DFT results

| crystal | space group | case | functional | remark | volume [Å³/atom] | measured |
|---|---|---|---|---|---|---|
| Ga3AlN4 | P3m1 | +1% biaxial strain in the (0001) plane | DFT-LDA | - | 11 | - |
| Li4Ru3NiO8 | R-3m | - | GGA-PBEsol | - | 9 | - |
| chromium iron cobalt silicide CrFeCoSi | F4̄3m, #216 | at 20 GPa | DFT-LDA | doubtful | 10 | - |
| scandium aluminum arsenide ScAlAs₂ | P3m1, #156 | - | GGA-PBE | - | 26 | - |
| hcp Ta | P63/mmc | - | EAM (force field) | doubtful: it relaxed to a cell whose proportions differ from the given one's by over 8% | 18 | Ta (P-421m): volume 18.41 Å³/atom (diffraction) |
| NbP (niobium phosphide) | I4₁md, #109 | +0.8% biaxial strain in the (001) plane | GGA-PBEsol | - | 16 | - |
| HfZr6TiN8 | P2/m | -3% uniaxial strain along [010] | r²SCAN | - | 12 | - |
| FeNiB2 | Pmc21 | +0.75% biaxial strain in the (001) plane | PET-MAD-S 1.6 (machine-learned potential) | - | 8 | - |